We ran vdW-DF2 on Bi3SbTe6 in Cm and found that its calculated energy band gap is 0.46 eV.
We ran GGA-PBEsol on LaFe2Si in R-3m and found that its single-crystal elastic constant C12 is 100.5 GPa, its single-crystal elastic constant C13 is 49.72 GPa, its single-crystal elastic constant C33 is 155.4 GPa, its single-crystal elastic constant C44 is 22.42 GPa, its highest spin moment of any atom is 1.373 Bohr magnetons and its Poisson's ratio (Voigt–Reuss–Hill average) is 0.318.
We ran MACE-MPA-0 (machine-learned potential) on Cr3Si-type trimolybdenum silicide and found that its volume per atom is 14.9 Å³/atom. Experiment gives it a volume of 14.64 Å³/atom (diffraction).
We ran GGA-PBEsol on CuInSn in R-3m and found that its electronic density of states near the Fermi level (within about 0.2 eV) is 0.378 states/eV per atom, its direction-averaged Drude plasma frequency is 7.419 eV, its ω_p (basal plane) is 7.344 eV, its intraband plasma frequency ω_p (E ∥ c) is 7.568 eV, its (ρλ)_avg over directions is 10.31 10⁻¹⁶ Ω m² and its in-plane ρ_0 × λ (⊥ c) is 10.30 10⁻¹⁶ Ω m².